Computed values

Within PBEsol, I_Te (3-fold site) in triclinic BiTeO4 [P1] (1 in every 8 substituted) (remark: doubtful) is found to have a total spin moment ms of the cell of 0.333 μ_B and a maximum site-projected spin moment of 0.049 μ_B.
Cd substituting for Au in K3NaAu2Sb2 [Pm] (1 in 8) was studied in rev-vdW-DF2, where its calculated largest spacing between adjacent energy levels near the Fermi level equals 0.532 eV and its calculated E_LUMO − E_HOMO equals 0.000 eV.
Within MACE-MPA-0+D3(BJ) (machine-learned potential), a neutral S vacancy in BiSBr [P21/m] (24-atom cell, from the pure elements) is found to have a defect formation enthalpy ΔHf of 1.94 eV.
Within r2SCAN, orthorhombic LaSn (001) [Cmcm] (8.8 Å thick film) is found to have a surface energy of 0.81 J/m².
trigonal PtCuAl [P-3m1] was studied in r2SCAN+D3(BJ)-ATM, where its D(E) averaged from about 0.4 eV below to about 0.4 eV above EF equals 0.321 states/eV per atom.
tetragonal AgH4WNS4 [I-4] was studied in rev-vdW-DF2, where its median optical excitation energy equals 4.454 eV.
Within HSE06, Pt substituting for In in In2Ge2O7 [Fd-3m] (1 in 8) is found to have a calculated largest spacing between adjacent energy levels near the Fermi level of 2.300 eV, a calculated E_LUMO − E_HOMO of 2.300 eV, a total spin moment ms of the cell of 1 μ_B and a maximum site-projected spin moment of 0.575 μ_B. In the lab, undoped In2Ge2O7 (C2/m) shows a band gap of 4.43 eV.
The (10-11) surface of Ir3Zn2 [R-3m] (7.1 Å film) was studied in r2SCAN (remark: doubtful: it includes the strain energy of another functional's geometry), where its surface energy equals 2.31 J/m².
A neutral Se vacancy (next to 2 Sn and 1 Zr) in ZrSnS2Se2 [Cc] (24-atom cell, from the pure elements) was studied in PBEsol, where its defect formation enthalpy ΔHf equals 0.93 eV.
Within PBEsol, the (001) surface of CrPdAs [Pnma] (3.8 Å film) is found to have a total magnetic moment per atom of 1.17 μB per atom.
Cs2LiYI6 [Fm-3m] was studied in HSE06+SOC, where its calculated largest spacing between adjacent energy levels near the Fermi level equals 3.818 eV and its calculated E_LUMO − E_HOMO equals 3.818 eV.
Within LDA, L12 CoPt3 is found to have a D(E) averaged from about 0.4 eV below to about 0.4 eV above EF of 1.398 states/eV per atom, a spin polarisation near the Fermi level of -40.40 % and a maximum site-projected spin moment of 1.774 μ_B. Measurements on it find an ordered moment of 1.64 μB (for Co, polarized neutron diffraction).